Computed values

Compound; Symmetry; System; Theory; Remark; Result; measured
Lu₂CaO₄(1 0 0) slab; Fd3̄m; -; r2SCAN meta-GGA; may be polar; surface energy per unit area 1.69 J m-2; -
ReN₂H; P3m1; -; r2SCAN+rVV10; -; "modulus of rigidity (G) 63 GPa; Young's modulus of elasticity 169 GPa"; -
CsCl-type FeTi; -; -; r2SCAN meta-GGA; -; heat of formation -0.23 eV/atom; formation enthalpy = -45 kJ/mol (at 298 K, by solution calorimetry)
Pd₂V; Immm; -; r2SCAN meta-GGA; -; "density 10.10 g/cm³; formation energy with respect to competing phases -49 meV atom⁻¹; cohesive energy E_c 4.60 eV/atom; DOS at the Fermi level 0.63 per eV per atom"; -
Hg₂Ti₃B₄; P3̄m1; -; r2SCAN+rVV10; -; heat of formation -0.78 eV/atom; -
arsenenic acid; P1̄; -; r2SCAN+D4; -; heat of formation -1.18 eV/atom; -
Ga₂SiO₄F₂; Pnma; -; r2SCAN meta-GGA; -; "density 4.83 g/cm³; cohesive energy E_c 5.26 eV/atom"; -
rock-salt columbium carbide; Fm3̄m; -; r2SCAN meta-GGA; -; heat of formation -0.64 eV/atom; formation enthalpy = -138.9 kJ/mol (298 K)
La5CTe4; I4/m; (001) surface; r2SCAN meta-GGA; on (001), with the saddle 0.43 eV below the gas; E_a(NH₃(g) dissociative adsorption, r2SCAN) 0.00 eV; -
Zn₃RhNi₂La₃; P6̄2m; -; r2SCAN meta-GGA; -; heat of formation -0.44 eV/atom; -
SnBaSeS; P2₁/c; -; HSE06 hybrid DFT; -; "computed smallest direct band-gap energy E_g,dir 2.19 eV; computed SOC-corrected band gap 2.09 eV"; -
Ca₂C₃(0 0 1) slab; C2/m; -; r2SCAN+rVV10; -; surface energy per unit area 1.01 J m-2; -